First-principles data

DFT (r2SCAN) gives BaMg2N2 (P-3m1) an electronic part of the relative permittivity at the r²SCAN level of 6.26. r2SCAN+rVV10 gives Cu₂WSe₄ (I4̄2m, tetragonal) a total magnetic moment per atom of 0.00 Bohr magnetons per atom. DFT (r2SCAN) gives Ti₄Nb₂SnB₁₀S₂ (P6̄m2, hexagonal) a total magnetic moment per atom of 0.00 Bohr magnetons per atom. G0W0 with spin-orbit coupling gives InAl2As3 (Cmc21) a calculated band gap Eg of 2.21 eV. DFT (r2SCAN) predicts that YAg₂SnTe₄ (R3̄m, rhombohedral) has a cell volume per atom of 28.6 Å³/atom. r2SCAN+U gives sarcopside Fe₃(PO₄)₂ (remark: the magnetic order is undecided) a maximum local moment m_max of 3.49 Bohr magnetons, a magnetic polarization J of 0.31 T and a FM stabilisation energy against the most favourable competing order of -9 meV per magnetic atom. DFT (r2SCAN) gives Sc₁₂Co₄IrSn (Immm, orthorhombic) a modulus of elasticity in shear of 44 GPa and a modulus of elasticity in tension of 111 GPa. DFT (r2SCAN) predicts that Mo₅SiB₂ (I4/mcm, tetragonal) has a bulk modulus of 285 GPa. Measurements on Mo5SiB2 (I4/mcm) find a bulk modulus of 277 GPa (single crystal, isotropic average of single-crystal elastic constants). r2SCAN+rVV10 gives 2H-LiTaS2 (P63/mmc) a bulk modulus of 92 GPa. hybrid DFT (HSE06) predicts that Cu2CdGeTeS3 (Cm) has a calculated minimum direct band gap of 1.20 eV and a calculated band gap including spin-orbit coupling of 1.16 eV. DFT (r2SCAN) gives LiYO₂ (R3̄m, rhombohedral) a modulus of elasticity in shear of 38 GPa and a modulus of elasticity in tension of 100 GPa. DFT (r2SCAN) predicts that InAsO₄ (Cmcm, orthorhombic) has a formation energy per atom of -1.59 eV/atom. When InAsO4 (phase not stated) is measured, the formation enthalpy is -233.8 kcal/mol (298 K). r2SCAN+rVV10 predicts that Na₂CdTiSe₄(1 0 1) surface (Pc, monoclinic) has a surface formation energy of 0.36 J/m^2. DFT (r2SCAN) predicts that TiNi (Imma, orthorhombic) has a theoretical density of 6.46 g/cm^3, an E_coh per atom of 4.98 eV/atom and a total DOS at the Fermi energy of 0.911 per eV per atom. When TiNi (phase not stated) is measured, the density is 6.5 g/cm³ (296 K, Nitinol 55, 55 wt% Ni). DFT (r2SCAN) gives Ba₃GaN₃(1 1 1) surface (Cmcm, orthorhombic) a surface formation energy of 0.49 J/m^2. G₀W₀@r2SCAN (with r2SCAN's spin-orbit coupling added) gives W₂As₃S₄ (P312, trigonal) a calculated spin-orbit-corrected G0W0 minimum direct gap of 1.90 eV and a calculated energy of the minimum direct gap above Eg in G₀W₀ with SO coupling of 0.50 eV. DFT (r2SCAN) predicts that Ni3Ga2GeSi3 (Pmmn) has a modulus of elasticity in shear of 63 GPa and a modulus of elasticity in tension of 164 GPa. vdW-DF-cx gives 3R-TaS₂ (R3m, rhombohedral) an energy barrier for interlayer sliding of 1.66 meV/Å^2 and an interlayer slip barrier (harder-to-shear interface if there are two) of 1.66 meV/Å^2. r2SCAN+rVV10 predicts that Ta₃WNS (P4mm, tetragonal) has a total magnetic moment per atom of 0.00 Bohr magnetons per atom. DFT (r2SCAN) gives the (3-1-21) surface of BiBO3 (R-3) (remark: perhaps lowered by a distortion) a surface formation energy of 0.19 J/m^2. DFT (r2SCAN) gives NiPtP₄ (Pna2₁, orthorhombic) a formation energy per atom of -0.59 eV/atom. DFT (r2SCAN) gives NiPd₂(0001) surface (P3̄m1, trigonal) a surface formation energy of 1.25 J/m^2. DFT (r2SCAN) gives LiAg₂GaAl₂O₆ (R3̄m, rhombohedral) a formation energy per atom of -2.17 eV/atom. DFT (r2SCAN) predicts that Ti₆ReO₁₄ (P4̄2₁m, tetragonal) has a cell volume per atom of 10.5 Å³/atom.